GGA-PBE predicts that Ta5Ni4Si4 (space group I4/m) has a V/N of 14.0 A^3/atom. GGA-PBEsol gives YbTiWO6 (space group P4mm, no. 99) a V/N of 12.6 A^3/atom. Experiment gives BaTiO3 (P4mm) a volume of 12.81 Å³/atom (298 K, diffraction). GGA-PBE predicts that tetragonal perovskite BaTiO3 has a V/N of 13.6 A^3/atom. GGA-PBE gives SnSiC2 (space group P3m1, no. 156) a V/N of 13.4 A^3/atom. In the lab, PtCo (P4/mmm) shows a volume of 13.34 Å³/atom (diffraction). GGA-PBEsol predicts that L11 PtCo (remark: not the ground state) has a V/N of 13.0 A^3/atom. r²SCAN gives Pd3Cu3Sn2 (space group R-3m, no. 166) a V/N of 15.1 A^3/atom. In the lab, GeO2 (P42/mnm) shows a volume of 9.26 Å³/atom (diffraction). r²SCAN predicts that GeO2 (space group C222_1, no. 20) has a V/N of 16.3 A^3/atom. rigid-ion Morse (force field) gives SrAl2SnO6 (space group R32) (at 12 GPa) a V/N of 9.9 A^3/atom. Measurements on NiS (P63/mmc) find a volume of 13.60 Å³/atom (diffraction). GGA-PBEsol gives alpha-NiS (space group P6_3/mmc, no. 194) a V/N of 12.8 A^3/atom. rigid-ion Morse (force field) predicts that ZrTi3O8 (space group Pm, no. 6) (under uniaxial strain of +1% in the [100] direction) has a V/N of 17.9 A^3/atom. PET-MAD-S 1.6+D3(BJ) (machine-learned potential) predicts that Hg3AsSe4I (space group P6_3mc, no. 186) (at p = 1.5 GPa) has a V/N of 27.4 A^3/atom. DFT-LDA gives Ru2Ir3Si10 (space group I4/mmm, no. 139) a V/N of 15.0 A^3/atom. optB88-vdW predicts that W3MoS8 (space group Imm2, no. 44) (under uniaxial strain of -2% in the [100] direction) has a V/N of 18.1 A^3/atom. In the lab, unstrained SiC (51-layer polytype, R3m) shows a volume of 10.34 Å³/atom (diffraction). GGA-PBEsol gives SiC (space group P3m1, no. 156) (-1.5% equibiaxial strain in (0001)) a V/N of 10.0 A^3/atom. r2SCAN+D3(BJ) predicts that Mg3H4O5 (space group P-3m1, no. 164) (under uniaxial strain of -1% in the [1-100] direction) has a V/N of 8.0 A^3/atom. GGA-PBE predicts that Y2CrMnO6 (space group P-6m2, no. 187) (+2.4% equibiaxial strain in (10-10)) has a V/N of 13.0 A^3/atom. MEAM (force field) gives Ni5Pd3 (space group I4/mmm, no. 139) (-1% equibiaxial strain in (001)) a V/N of 12.6 A^3/atom. GGA-PBE predicts that Fe3SnSi (space group R3m, no. 160) has a V/N of 14.4 A^3/atom. PET-OMAD-S (machine-learned potential) gives Zr4In2BO (space group P-3m1, no. 164) (at p = 4 GPa) a V/N of 17.4 A^3/atom. GGA-PBEsol gives Sc2AlGa2N5 (space group R3m) a V/N of 9.9 A^3/atom. PET-MAD-S 1.6 (machine-learned potential) gives Ga5InN6 (space group P3m1, no. 156) (-0.5% equibiaxial strain in (0001)) a V/N of 12.0 A^3/atom. MACE-MPA-0 (machine-learned potential) gives Zr4WSi5 (space group R-3m, no. 166) (at p = 4 GPa) a V/N of 18.1 A^3/atom. GGA-PBE gives Mg2Cd3Te5 (space group Imm2, no. 44) (remark: doubtful: the cell isn't fully relaxed) a V/N of 36.0 A^3/atom. GGA-PBEsol predicts that InGaSb2 (space group P3m1) (+1% biaxial strain in the (0001) plane) has a V/N of 31.8 A^3/atom. MACE-MPA-0 (machine-learned potential) gives SrFe2PbO6 (space group P4/mmm) a V/N of 12.3 A^3/atom. GGA-PBE predicts that HfCr2Pd9 (space group I4/mmm, no. 139) has a V/N of 15.4 A^3/atom. Measurements on CsPbBr3 (Pm-3m) find a volume of 40.45 Å³/atom (diffraction). GGA-PBE predicts that cubic CsPbBr3 (space group Pm-3m) has a V/N of 43.3 A^3/atom. GGA-PBEsol gives Sr2TiNbO6 (space group I4/m, no. 87) (under uniaxial strain of +1% in the [100] direction) a V/N of 12.4 A^3/atom. As measured, Cu2CdSnSe4 (I-42m) at ambient pressure has a volume of 24.26 Å³/atom (diffraction). PET-OMat-S (machine-learned potential) predicts that stannite Cu2CdSnSe4 (space group I-42m) (at 4 GPa) has a V/N of 23.7 A^3/atom. EAM (force field) predicts that TiTaMo6 (space group P4/mmm) (+3% uniaxial strain along [100]) has a V/N of 16.2 A^3/atom. Experimentally, AlN (P63mc) has a volume of 10.43 Å³/atom (diffraction). DFT-LDA gives 2H-AlN a V/N of 10.2 A^3/atom. As measured, unstrained PbZrO3 (Pbam) has a volume of 14.25 Å³/atom (300 K, diffraction). PET-OMat-S (machine-learned potential) gives PbZrO3 (space group Cmcm, no. 63) (under uniaxial strain of +2.4% in the [100] direction) a V/N of 14.6 A^3/atom.